r2SCAN run on orthorhombic NbCoBe4 in Cmmm, #65 finished: ΔE_f = -0.2 eV per atom
r2SCAN+rVV10 run on β-Ga2O3 in C2/m finished: shear modulus μ = 80 GPa, tensile modulus = 210 GPa; vs measured: shear modulus 79.9 GPa (single crystal, resonant ultrasound spectroscopy), Young's modulus 228 GPa (β, Voigt average from measured single-crystal stiffnesses)
HSE06 run on monoclinic PbAu2O2 in C2/c, #15 finished: computed energy band gap = 1.4 eV
HSE06 run on rhombohedral NaInSe2 in R-3m, #166 finished: computed energy band gap = 1.8 eV
r2SCAN+rVV10 run on Ag3NbSe3S in R3m finished: density = 5.05 g/cm³, E_hull (compound itself excluded from the hull) = 44 meV/atom, cohesive energy per atom = 3.89 eV per atom
r2SCAN+rVV10 run on monoclinic KMnO2 in C2/m, #12 finished: site magnetic moment (max.) = 3.22 μB, saturation magnetization = 0.00 T, energy of the lowest non-ferromagnetic order relative to the ferromagnetic state = -67 meV per magnetic atom
GW (G0W0 from HSE06) run on trigonal BaBi2O6 in P-31m, #162 finished: computed energy band gap = 3.6 eV; vs measured: band gap 2.6 eV (powder, 295 K, diffuse reflectance)
HSE06 run on cubic Li2BeF4 in Fd-3m, #227 finished: computed smallest valence-to-conduction band separation at the same k-point = 11.42 eV, density = 2.81 g/cm³, E_hull (compound itself excluded from the hull) = 47 meV/atom
r2SCAN+rVV10 run on Tl2Hg2CdTe4 in C2/c finished: magnetic moment = 0.0 μB per atom
PBE run on LiZrNiAl in F-43m finished: computed energy band gap = 0.7 eV
r2SCANh run on orthorhombic Na2ZnS2 in Ibam, #72 finished: computed smallest valence-to-conduction band separation at the same k-point = 3.71 eV, density = 2.79 g/cm³, E_hull (compound itself excluded from the hull) = 10 meV/atom
r2SCAN run on rhombohedral La2MoO6 in R-3, #148 finished: cell volume per atom = 14 Å³ per atom; vs measured: La2MoO6 (I-42m): volume 14.85 Å³/atom (diffraction)
r2SCAN run on monoclinic CrSiP2N6 in Cm, #8 finished: shear modulus μ = 180 GPa, tensile modulus = 439 GPa
r2SCAN+rVV10 run on monoclinic CoSO4·H2O in C2/c, #15 finished: magnetic moment = 0.0 μB per atom
BEEF-vdW run on CaBr2F8 in P4/mcc finished: computed smallest valence-to-conduction band separation at the same k-point = 3.13 eV
HSE06 run on orthorhombic Tl5Tm2Bi3Te10 in Cmcm, #63 (remark: 4f levels left out) finished: computed energy band gap = 0.8 eV
r2SCAN+D4 run on triclinic H4POBr in P1, #1 finished: cell volume per atom = 15 Å³ per atom
r2SCAN+D4 run on triclinic SbOCl2 in P-1, #2 finished: magnetic moment = 0.0 μB per atom
DD-RSH-CAM with spin-orbit coupling run on orthorhombic KSr2ScSe4 in Cmmm, #65 finished: computed DD-RSH-CAM minimum direct gap minus fundamental gap = 0.00 eV
r2SCAN+rVV10 run on tetragonal LuOF in P4/nmm, #129 finished: ΔE_f = -4.1 eV per atom
vdW-DF3-opt2 run on monoclinic CuPO4 in C2/c, #15 finished: density = 3.55 g/cm³, E_hull (compound itself excluded from the hull) = 34 meV/atom
r2SCAN run on orthorhombic NaScSn in Pnma, #62 finished: cell volume per atom = 28 Å³ per atom
an optimally tuned hybrid (PBE-based) run on ReO3-type CaHfF6 finished: tuned fraction of short-range exact exchange = 46.6 %, mean-square spread of the Wannier orbital chosen for optimal tuning = 0.59 Å²
r2SCAN+U+rVV10 run on monoclinic FeCl3 in C2/c, #15 finished: density = 2.78 g/cm³, E_hull (compound itself excluded from the hull) = 62 meV/atom; vs measured: FeCl3 (molysite, R-3): density 2.912 g/cm³ (calculated from cell, X-ray)